Q: What does AM05 give for B8 MgTe (+1% equibiaxial strain in (0001))?
A: The energy relative to the unstrained cell is 1.564 meV/atom and the mean in-plane stress, positive in tension is 0.968 GPa.

Q: What does r2SCAN give for PSc2Se (space group P4/mmm)?
A: The resistivity times mean free path, ρλ (in the basal plane) is 14.89 10⁻¹⁶ Ω m² and the resistivity times mean free path, ρλ (along c) is 15.06 10⁻¹⁶ Ω m².

Q: What does r2SCAN give for trigonal silver fulminate (AgCNO)?
A: The static dielectric constant is 6.4.

Task: estimate the r2SCAN+rVV10 result for C2Nb2TaW (space group P3m1).
Answer: volume 13.6 Å³ per atom

Q: What does PET-OMat-S (machine-learned potential) give for Ag2LaZn3 (space group P6/mmm)?
A: The volume is 19.8 Å³ per atom.

Task: estimate the PBEsol result for ordered Ga0.4Al0.6P0.6Sb0.4 (space group R3m) (lattice fixed to that of Ga2Al3P3As2) (remark: without LO-TO splitting).
Answer: highest zone-center phonon 465 cm⁻¹

Task: estimate the PET-OMAD-S (machine-learned potential) result for LaMg2Ag4 (space group I4/mmm).
Answer: lowest optical phonon at the zone centre (negative if imaginary) 62.55 cm⁻¹

Q: What does BLYP give for Cu3PS4 (space group P-43m)?
A: The Poisson's ratio (Hill average) is 0.297, the longitudinal speed of sound in a polycrystal is 5.135 km/s, the transverse speed of sound in a polycrystal is 2.761 km/s and the elastic Debye temperature is 342.1 K.

Q: What does DD-RSH-CAM give for GeS2 (space group P42/nmc) (+1.2% shear strain between [100] and [001])?
A: The calculated smallest direct gap is 2.939 eV.

Task: estimate the PET-OMat-S (machine-learned potential) result for Ba2Ga3Si (space group P6/mmm) (-3% equibiaxial strain in (11-20)).
Answer: energy relative to the unstrained cell 14.67 meV/atom and mean in-plane stress, positive in tension -2.855 GPa

Q: What does HSE06 give for Au3NbSe2Te2 (space group Cmm2) (lattice fixed to that of Ag3NbSe2Te2)?
A: The calculated band gap is 1.33 eV.

Q: What does PET-OMAD-S (machine-learned potential) give for rhombohedral BaO3Ti (+1.6% equibiaxial strain in (0001))?
A: The volume is 13.1 Å³ per atom.
In the lab, unstrained BaO3Ti (R3m) shows a volume of 12.84 Å³/atom (diffraction).